Calculated properties

Formula, Symmetry, Method, Cell volume per atom [Å3/atom], experiment
intermetallic TaPd₃, "Pmmn, no. 59", r²SCAN, 15.2, TaPd3 (I4/mmm): volume 15.01 Å³/atom (diffraction)